Simulation summary

Within PW91, γ′-Ni3Al [Pm-3m] is found to have a near-Fermi-level density of states (DOS, window half-width ≈ 0.2 eV) of 0.831 states/eV per atom, a mean Fermi velocity ⟨v$_F$⟩ of 2.492 10⁵ m/s, a spin polarisation in the vicinity of the Fermi level of -47.39 % and a maximum atom-resolved spin moment of 0.258 μ_B. When it is measured, the ordered moment is 0.075 μB (cubic Cu3Au type (L1_2), for Ni, magnetisation). Within PBE, AlV$_3$O$_6$ [R3, rhombohedral] (uniaxial [0001] strain of +2.4%, laterally clamped) is found to have a net magnetic moment μ of 0.6 μB/atom. Within GW (G0W0@LDA), 3C-SiC [F-43m] (+2% biaxial strain in the (111) plane) is found to have a calculated E$_g$ of 2.1 eV. When unstrained SiC (3C, F-43m) is measured, the band gap is 2.4 eV (300 K). Pb2SiSe4 [P21/c] was studied in HSE06@PBE, where its calculated lowest direct bandgap equals 2.026 eV. orthorhombic Ca2Si [Pnma] (-2% uniaxial strain along [010]) was studied in r2SCAN, where its average volume per atom equals 27 Å³/atom. Within SevenNet-0 (machine-learned potential), ScAl3O6 [R3] is found to have a Voigt–Reuss–Hill shear modulus of 106.7 GPa, a Young's modulus (Voigt–Reuss–Hill average) of 272.5 GPa, a single-crystal elastic constant C11 of 368.3 GPa, a single-crystal elastic constant C12 of 152.6 GPa, a single-crystal elastic constant C13 of 114.5 GPa and a single-crystal elastic constant C33 of 335.6 GPa. Zn4InGaO7 [P63/mmc] was studied in HSE06, where its calculated lowest direct bandgap equals 2.628 eV. Within PBE, NbMo [Cmmm] is found to have a near-Fermi-level density of states (DOS, window half-width ≈ 0.2 eV) of 0.638 states/eV per atom and a mean Fermi velocity ⟨v$_F$⟩ of 7.526 10⁵ m/s.